Compound	Symmetry	Case	Theory	Remark	Result	expt.
CsBaPS$_4$	#11	-	PBE	-	density 3.18 g/cm³; energy above competing phases -63 meV/atom; cohesive energy 3.86 eV/atom	-
ZrRu$_2$Be	#225	-	r2SCAN	-	volume 14.2 Å³/atom	-
LiMgN	F-43m	-	r2SCAN	-	net moment 0.00 μB/atom	-
ordered Ga$_{0.5}$Al$_{0.5}$N	#33	-	HSE06	-	net moment 0.00 μB/atom	-
CaTa$_2$S$_4$	#58	-	r2SCAN	-	density 6.35 g/cm³; energy above competing phases 27 meV/atom; cohesive energy 5.84 eV/atom	-
La$_2$Pd$_2$In	#127	-	r2SCAN	-	bulk modulus 75 GPa	bulk modulus 48 GPa (linear compressibilities under hydrostatic pressure)
ErCu2ScTe4	P2/m	-	HSE06	4f levels left out	calculated least direct gap 1.12 eV	-
In$_3$SbSeS$_2$	#156	start: HSE06	G₀W₀@HSE06	-	least direct gap by G0W0 from HSE06 0.38 eV; excess of the least direct gap over the band gap by G0W0 from HSE06 0.00 eV	-
Ba$_3$BiAs	#148	-	r2SCAN	-	volume 48.9 Å³/atom	-
CsMg$_4$Bi$_3$	#123	-	HSEsol	-	energy of formation -0.48 eV/atom	-
Sr$_2$Au(PO$_4$)$_2$	#12	-	r2SCAN	-	energy of formation -2.53 eV/atom	-
CaLaAs	#129	-	HSE06	-	calculated band gap 0.00 eV	-